Computed values

ZrGeSi2O8 in C2/m (at 6 GPa) was studied in DFT (PBEsol), where its electron effective mass m* equals 0.92 mₑ.
HfSSe in P3m1 was studied in PBE+D3(BJ), where its mean atomic volume equals 23 A^3/atom.
VCo2Pb in Fm-3m was studied in PET-OMat-S (machine-learned potential), where its Hill shear modulus equals 33.80 GPa, its E_Hill equals 94.01 GPa, its c11 equals 163.3 GPa, its c12 equals 133.3 GPa, its c44 equals 57.70 GPa and its ν (Hill average) equals 0.391.
Experimentally, HgBr (I4/mmm) has a density of 7.51 g/cm³. cubic HgBr in #225 was studied in r2SCAN+D3(BJ) (remark: doubtful), where its D_calc equals 8.122 g/cc.
spinel CoNi2O4 in #227 was studied in DFT (r2SCAN), where its density of electronic states g(E) within roughly 0.4 eV on either side of the Fermi level equals 0.582 states/eV per atom, its spin polarization near the Fermi level equals 78.41 % and its largest local magnetic moment (spin contribution) equals 2.193 μB.
When unstrained RbCl (NaCl type, Fm-3m) is measured, the band gap is 8.2 eV. cubic RbCl in #221 (+0.5% isotropic strain within the (110) plane) was studied in PBEsol+SOC, where its computed band gap equals 4.9 eV.
orthorhombic Mg2Zn3O5 in #44 (under uniaxial strain of -4.5% in the [100] direction) was studied in DFT (PBE) (remark: doubtful), where its mh* (harmonic average over directions) equals 0.780 mₑ.
Pb3Ti2SnO9 in Cm was studied in DFT (PBE), where its mh* (harmonic average over directions) equals 0.674 mₑ.
Within rigid-ion Morse (force field), orthorhombic SnGe2SiO8 in #47 (under uniaxial strain of +2% in the [010] direction) is found to have an elastic strain energy of 4.404 meV per atom and a stress along the uniaxial loading direction (positive for tension) of 7.093 GPa.
rhombohedral Hf4ZrN5 in #166 was studied in PET-MAD-S 1.6 (machine-learned potential) (remark: without LO-TO splitting), where its top zone-centre optical mode equals 523 cm⁻¹.
Within DFT (PBE), trigonal Hf3Nb3CN5 in #156 (same cell size and shape as Hf3Mo3CN5) is found to have a computed band gap of 0.0 eV.
In experiments on Te (P3121), the shear modulus is 16.7 GPa (A8), the Young's modulus is 41.4 GPa, the C11 is 32.8 GPa (trigonal, adiabatic), the C12 is 8.45 GPa (single crystal), the C13 is 25 GPa (trigonal, single crystal) and the C33 is 71.7 GPa (single crystal). trigonal Te in #152 was studied in revPBE+D3(BJ) (remark: doubtful), where its Hill shear modulus equals 28.94 GPa, its E_Hill equals 71.22 GPa, its c11 equals 68.94 GPa, its c12 equals 13.93 GPa, its c13 equals 39.23 GPa and its c33 equals 98.27 GPa.
Measurements on TeO3 (R-3c) find a band gap of 3.25 eV (VF3-type rhombohedral (phase I, beta-TeO3), powder). β-TeO3 was studied in GW (G0W0 from PBE), where its computed band gap equals 2.4 eV.
orthorhombic ZrMoGeSi3 in #38 was studied in vdW-DF, where its enthalpy of formation equals -0.1 eV per atom.
Within DFT (r2SCAN), tetragonal Ru3RhAl4 in #123 (50% unlike-species pairs, P4/mmm ordering) is found to have a D_calc of 8.065 g/cc and a mean nearest-neighbour (NN) spacing of 2.580 Å.
Within DFT (PBE), tetragonal In2GaAlN4 in #82 (+3% isotropic strain within the (001) plane) is found to have a computed band gap of 0.8 eV.
As measured, Mn2Sb (P4/nmm) has a density of 7 g/cm³ (tetragonal, 298 K) and a = 4.1 Å. tetragonal Mn2Sb was studied in DFT (PBE) (remark: not the ground state), where its D_calc equals 7.775 g/cc, its mean nearest-neighbour (NN) spacing equals 2.693 Å, its lattice parameter a equals 3.928 Å, its cell length c equals 6.413 Å and its mean radius of the first coordination shell around the manganese site equals 2.731 Å.
cubic K2TaBiO6 in #225 was studied in DFT (r2SCAN) (remark: without LO-TO splitting), where its top zone-centre optical mode equals 839 cm⁻¹.
Within DFT (PBE), trigonal Ga5Al3As8 in #156 (12% unlike-species pairs, P3m1 ordering) is found to have a mean atomic volume of 24 A^3/atom.
Li2PdH4 in I4/mmm (-3% biaxial strain in the (001) plane) was studied in DFT (PBE), where its lattice parameter a equals 4.695 Å, its cell length c equals 5.700 Å, its D_calc equals 3.287 g/cc, its mean nearest-neighbour (NN) spacing equals 1.797 Å, its shortest Pd nearest-neighbour distance equals 1.641 Å and its largest Pd–ligand distance in the first coordination shell equals 1.641 Å.
As measured, unstrained GeO2 (P42/mnm) has a volume of 9.26 Å³/atom (diffraction). tetragonal GeO2 in #119 (+1% isotropic strain within the (100) plane) was studied in DFT (PBE), where its mean atomic volume equals 18 A^3/atom.
Within RPBE, SnBi in Cmce (-0.75% uniaxial strain along [010]) is found to have a density of electronic states g(E) within roughly 0.2 eV on either side of the Fermi level of 0.558 states/eV per atom.
monoclinic Hf3GeO8 in #12 was studied in HSE06@PBE, where its computed lowest direct bandgap equals 3.980 eV.
orthorhombic PtAuSn8 in #21 was studied in DFT (PBE), where its mean atomic volume equals 26 A^3/atom.